Computed values

| Crystal | Symmetry | Case | measured | Theory | Result |
|---|---|---|---|---|---|
| N3WY | Cmcm | neutral interstitial tungsten, supercell of 30 atoms | - | r2SCAN | greatest distance moved by any host atom 0.945 Å |
| CSnTi2 | C2/m | - | CSnTi2 (P63/mmc): Poisson's ratio 0.24 | PET-MAD-S 1.6 (machine-learned potential) | single-crystal elastic constant C44 71.74 GPa; Poisson's ratio (Voigt–Reuss–Hill average) 0.232; isotropic aggregate V_P 5.870 km/s; transverse elastic wave velocity in the polycrystal 3.469 km/s; Debye characteristic temperature from elastic data 462.8 K |
| LiC2HO2 | P-1 | (010) slab, 4.7 Å thick layer | - | HSE12 | EA 2.40 eV |
| wurtzite BN | - | selenium on the boron site, site fraction 1/24 | - | PBEsol | ΔE_sub 13.87 eV |